DFT results

Formula & Symmetry & System & Functional & Remark & Result & expt. \\
\hline
HgF & I4/mmm & - & HSE06 & - & volume per atom 20.0 Å3/atom & volume = 18.25 Å³/atom (diffraction) \\
KAsSe$_{2}$ & No. 9 & - & rVV10 & - & volume per atom 30.9 Å3/atom & KAsSe2 (P1): volume = 30.79 Å³/atom (diffraction) \\
cementite (Fe3C) & Pnma & - & PBE & - & cell parameter a 5.023 Å; lattice constant b 6.727 Å; unit-cell edge length c 4.478 Å & a = 5.085, b = 6.736, c = 4.514 Å (4 K, diffraction, on the paper's own axes) \\
Heusler Rh2MnSn & Fm-3m & on the r2SCAN structure & RPA & from α-Mn and white Sn & formation energy per atom -0.64 eV per atom & - \\
cubic perovskite strontium titanate & - & - & r²SCAN+rVV10 & without LO-TO splitting & highest optical phonon frequency at Γ 545 cm^-1 & highest zone-centre phonon = 546 cm⁻¹ (cubic perovskite, earlier experimental reports) \\
pyrite-type manganese diselenide & - & at the r2SCAN geometry & LC-ωPBE & - & calculated E$_{g}$ 6.31 eV & - \\
Rb$_{3}$Ti$_{3}$O$_{20}$P$_{5}$ & No. 29 & - & r²SCAN+rVV10 & - & cell parameter a 18.224 Å; lattice constant b 6.302 Å; unit-cell edge length c 14.768 Å & a = 18.297, b = 6.304, c = 14.794 Å (orthorhombic, single crystal, 296.15 K, single-crystal XRD, on the paper's own axes) \\
Cr2O3 & R-3c & - & r2SCAN & - & calculated E$_{g}$ 2.58 eV & band gap = 3.3 eV (mostly optical) \\
VCu$_{2}$RbS$_{4}$ & No. 40 & - & r²SCAN+D3 & - & volume per atom 22.0 Å3/atom & volume = 22.71 Å³/atom (293 K, diffraction) \\
rock-salt ScN & Fm-3m & - & BLYP & - & formation energy per atom -1.92 eV per atom & formation enthalpy = -284.5 kJ/mol, or -1.474 eV/atom (single crystal, 298 K) \\
Ca2CuO3 & Immm & - & BLYP & - & shear modulus of a randomly oriented polycrystal 55.4 GPa; Young's modulus (isotropic average) 141 GPa; aggregate Poisson's ratio 0.276; elastic stiffness coefficient c$_{11}$ 167 GPa; elastic stiffness coefficient c$_{12}$ 26.2 GPa; elastic stiffness coefficient c$_{13}$ 43.3 GPa & - \\
InBa$_{3}$S$_{4}$Cl & No. 140 & - & PBE0 & - & formation energy per atom -2.01 eV per atom & - \\
violet tungsten oxide & No. 10 & - & revTPSS & - & W spin moment 0.00 μ_B & - \\
Magnéli phase tetratitanium heptoxide & - & - & PBE & - & cell parameter a 5.625 Å; lattice constant b 6.947 Å; unit-cell edge length c 7.170 Å; α 64.19 °; beta 71.05 °; angle between the a and b axes 75.07 ° & a = 5.593 Å (X-ray diffraction, on the paper's own axes) \\
Rh$_{3}$Th$_{7}$ & No. 186 & - & HSE06, corrected for spin-orbit coupling & - & formation energy per atom -0.72 eV per atom & formation enthalpy = -757.3 kJ/mol, or -0.7849 eV/atom (hexagonal, 298 K) \\
ordered GaSn$_{0.5}$Ge$_{0.5}$S$_{3}$ & No. 43 & - & optB86b-vdW & - & formation energy per atom -0.53 eV per atom & - \\
orthorhombic bismuth niobate & - & - & LDA & - & electronic part of the relative permittivity (ε$_{el}$) 6.37 & - \\
celestite (strontium sulfate) & - & - & r²SCAN+rVV10 & - & bulk modulus B$_{0}$ 72 GPa & bulk modulus = 82.5 GPa (celestite, isotropic polycrystal average) \\
Cd2SiO4 & Fddd & - & PBE+D3 & - & shear modulus of a randomly oriented polycrystal 41.0 GPa; Young's modulus (isotropic average) 110 GPa; aggregate Poisson's ratio 0.345; elastic stiffness coefficient c$_{11}$ 177 GPa; elastic stiffness coefficient c$_{12}$ 62.8 GPa; elastic stiffness coefficient c$_{13}$ 127 GPa & - \\
zinc tantalate & No. 136 & - & PBE+D3 & - & electronic part of the relative permittivity (ε$_{el}$) 5.56 & - \\
ordered Ba$_{0.6}$Sr$_{0.4}$TiO$_{3}$ & No. 12 & - & r2SCAN & - & formation energy per atom -3.43 eV per atom & - \\
lithium triniobate & No. 14 & - & HSE06+D3 & - & total (electronic + ionic) dielectric constant 32.8 & static permittivity = 34 (ceramic, at microwave frequency) \\
α-CoI2 & P-3m1 & - & rVV10 & - & formation energy per atom 0.00 eV per atom & formation enthalpy = -88.7 kJ/mol, or -0.306 eV/atom (298 K) \\
Th$_{2}$Cu$_{3}$K$_{3}$S$_{7}$ & No. 63 & - & SCAN & - & formation energy per atom -1.52 eV per atom & - \\